Simulation summary

[DFT (r2SCAN)] Si3Ge2Sn [Pm], neutral Sn-on-Si antisite (site 3 of 6), 24-atom cell, from the pure elements: ΔEf = 0.3 eV
[DFT (PBEsol)] LaAg2Sn [P6_3/mmc, #194]: average volume per atom = 23 Å^3/atom
[PBE0-1/3] CaIn2PbCl6 [R3], neutral Xe interstitial, 30-atom cell: calculated widest DOS gap near the Fermi level EF = 4.029 eV, calculated energy gap between occupied and unoccupied states = 4.029 eV
[v2-sregTM] WMoIrAg [Pmm2, #25], (010) facet, 20.2 Å film: mean density of states in a window of roughly ±0.2 eV centred on EF = 0.770 states/eV per atom
[hybrid DFT (HSE06)] MoIn2SbO8 [Cmmm, #65], neutral V_O defect (next to 1 Mo), 24-atom cell, from the pure elements (remark: not the ground state): ΔEf = 4.2 eV
[DFT (r2SCAN)] TlCuTiSe3 [P2_1/m, #11]: a = 8.344 Å, lattice parameter b = 3.758 Å, unit-cell parameter c = 9.642 Å, crystallographic density Dx = 6.581 g/cm3, average nearest-neighbor distance ⟨dNN⟩ = 2.593 Å, conventional-cell β = 112.7 deg
[hybrid DFT (HSE06)] SrBiO3 [R-3, #148], (11-20) facet, 12.2 Å film: conduction band minimum below the vacuum level = 3.4 eV
[mBEEF] Mg2LaInSi [I4mm, #107], (100) facet, 8.8 Å film: mean density of states in a window of roughly ±0.2 eV centred on EF = 0.706 states/eV per atom
[DFT (PBEsol)] orthorhombic MnNiGe [Pnma], (010) surface, 3.6 Å film (remark: doubtful: this method may have relaxed the cell to another structure than the given one): mean density of states in a window of roughly ±0.2 eV centred on EF = 0.846 states/eV per atom, spin polarization ratio near the Fermi energy = -31.89 %
[PBEsol+SOC] MnAlSi [Pnma, #62], (010) facet, 4.5 Å film (remark: doubtful): largest atomic spin magnetic moment = 2.759 μB, maximum magnitude of the site-projected orbital moment = 0.024 μB
[mBEEF] Mg2Fe3P [R-3m, #166] (remark: not the ground state): mean density of states in a window of roughly ±0.4 eV centred on EF = 0.643 states/eV per atom, spin polarization ratio near the Fermi energy = -39.22 %, largest atomic spin magnetic moment = 2.162 μB
[rVV10] Nb2CSe2 [P-3m1, #164], neutral V_Nb defect, 35-atom cell: mean density of states in a window of roughly ±0.4 eV centred on EF = 0.389 states/eV per atom
[DFT (PBEsol)] EuZn2Sb2 [P-3m1, #164], In_Zn defect, under -2% of biaxial strain in the (0001) plane (on the ordered crystal's own axes), 1 in 12: spin polarization ratio near the Fermi energy = 85.51 %, net spin magnetisation per cell = 42.22 μB, largest atomic spin magnetic moment = 6.811 μB
[GFN1-xTB (tight binding)] Ge5Si [P21]: calculated energy gap between occupied and unoccupied states = 0.129 eV
[DFT (LDA)] IrPdZnSn [I-4m2, #119], (100) facet, 6.2 Å film: calculated VBM–CBM gap = 0.0 eV
[hybrid DFT (HSE06)] Sc3SnN2 [P6_3/mmc, #194], neutral Sc_Sn defect, 36-atom cell, from the pure elements (remark: doubtful: it includes the strain energy of another functional's geometry): ΔEf = 1.8 eV
[HSEsol] Cs4O5At [I4, #79], neutral V_O defect (site 2 of 2), 30-atom cell (remark: doubtful: the average over energy may be far from the value at the Fermi level itself, and can even change the other way): mean density of states in a window of roughly ±0.4 eV centred on EF = 0.187 states/eV per atom
[sX-LDA] cubic SrTiO3 [Pm-3m], neutral Ti-on-Sr antisite, 40-atom cell (remark: doubtful: the cell's symmetry or starting geometry may have kept it from a lower structure): calculated widest DOS gap near the Fermi level EF = 1.985 eV, calculated energy gap between occupied and unoccupied states = 1.985 eV, net spin magnetisation per cell = 2 μB, largest atomic spin magnetic moment = 1.762 μB; vs experimental value: undoped SrTiO3 (Pm-3m): band gap 3.2 eV (powder, photoelectrochemical photocurrent spectrum)
[MS-PBEl] TiMo3Se5Te3 [P1], neutral Se interstitial, 24-atom cell, from the pure elements (remark: doubtful: it includes the strain energy of another functional's geometry): ΔEf = 2.1 eV
[DFT (LDA)] Ag2Cu3 [I4/mmm, #139], (101) facet, 8.2 Å film (remark: doubtful: it includes the strain energy of another functional's geometry): surface energy γ = 1.7 J/m^2
[DFT (r2SCAN)] CrNiN2 [I-42d, #122], (110) facet, 9.1 Å film (remark: doubtful: it includes the strain energy of another functional's geometry): surface energy γ = 1.9 J/m^2
[PBEsol+DMFT] YMn6Ge6 [P6/mmm]: largest long-lived d-shell local moment in the paramagnetic state = 1.951 μB, maximum instantaneous local moment of a d shell = 2.648 μB
[mBEEF] SrNi2In2, (001) thin film, about 10 Å thick (on the ordered crystal's own axes): mean density of states in a window of roughly ±0.2 eV centred on EF = 0.729 states/eV per atom
[hybrid DFT (HSE06)] Cd2ZnS2Se [Cmc2_1, #36]: calculated VBM–CBM gap = 2.3 eV